Within PET-OMat-S (machine-learned potential), the (010) surface of TiTa (Cmmm) (6.9 Å film) is found to have a surface energy σ of 1.84 J m⁻².

Within PBE+D3(BJ), the (11-20) surface of Al4P2AsSb (R3m) (4.0 Å film) (remark: doubtful: it includes the strain energy of another functional's geometry) is found to have a surface energy σ of 0.76 J m⁻².

Within GGA-PBE, the (11-20) surface plane of Al2NP (R3m) (3.4 Å slab) (remark: doubtful: it includes the strain energy of another functional's geometry) is found to have a surface energy σ of 0.40 J m⁻².

Within PBE+D3(BJ), S2Si (P21/c) is found to have an average volume per atom of 22.4 Å3/atom. Measurements on S2Si (I-42d) find a volume of 21.34 Å³/atom (diffraction).

HfTe2 (P-3m1) was studied in PBE+D3(BJ), where its unit-cell parameter a equals 3.883 Å and its c lattice constant equals 6.545 Å. When it is measured, a = 3.949, c = 6.651 Å (octahedral coordination).

Within GGA-PBEsol, ordered CdS0.4Se0.4Te0.2 (Imm2) is found to have a unit-cell parameter a of 4.289 Å, a unit cell dimension b of 21.51 Å, a c lattice constant of 6.034 Å, a crystallographic density Dx of 5.439 g/cc, a mean NN distance of 2.587 Å and a minimum distance between any two atoms of 2.527 Å.

Nb2O8SnV (Imm2) was studied in r²SCAN, where its mean bond length at the Nb site for 6-fold coordination equals 2.009 Å.

Within HSE06@PBE, NaCl-type BaS is found to have a theoretical Eg of 3.07 eV. Measurements on BaS (Fm-3m) find a band gap of 3.78 eV (rock salt, indirect).

Within GGA-PBEsol, the (100) surface plane of CGe2Pb2Sn (I-4m2) (6.2 Å slab) is found to have a density of states N(E) averaged over approximately EF ± 0.2 eV of 0.429 states/eV per atom.

Within LDA+U, Mn substituting for Li in LiInO2 (P4/nmm) (under +1.5% of biaxial strain in the (001) plane (on the ordered crystal's own axes), 25% Mn) (remark: doubtful: the moment doesn't fit the electron count, so bands are partly filled on this k-mesh) is found to have a cell spin magnetic moment of 4.961 μ_B and a maximum spin magnetic moment on a single atom of 4.317 μ_B.

Within r²SCAN, a sheet of ordered MoS0.5SeTe0.5 (P21/m) (thickness of 2 layers) is found to have a VBM depth below vacuum of 5.47 eV.

A neutral Mg vacancy defect in wurtzite MgO (36-atom simulation cell) was studied in r²SCAN, where its cell spin magnetic moment equals 2 μ_B and its maximum spin magnetic moment on a single atom equals 0.356 μ_B.

The (110) surface of MnNiAl2 (P4/mmm) (5.9 Å film) was studied in PET-OMat-S (machine-learned potential), where its surface energy σ equals 1.71 J m⁻².

Within LDA, the (0001) surface of Au2Cu (P-3m1) (19.8 Å film) is found to have a WF of 5.24 eV.

Within rev-vdW-DF2, the (010) surface plane of ordered Ge0.25Si0.75 (Imm2) (12.8-Å-thick slab passivated with hydrogen) is found to have an electron affinity (EA) of 3.79 eV.

NiSi4Ti3 (Pm) was studied in r²SCAN, where its formation energy per atom equals -0.54 eV/atom.